DFT results

Formula, Symmetry, Theory, Volume [Å³ per atom], lab value
InF3, "Pm-3m, no. 221", AM05, 18.3, InF3 (R-3c): volume 15.19 Å³/atom (diffraction)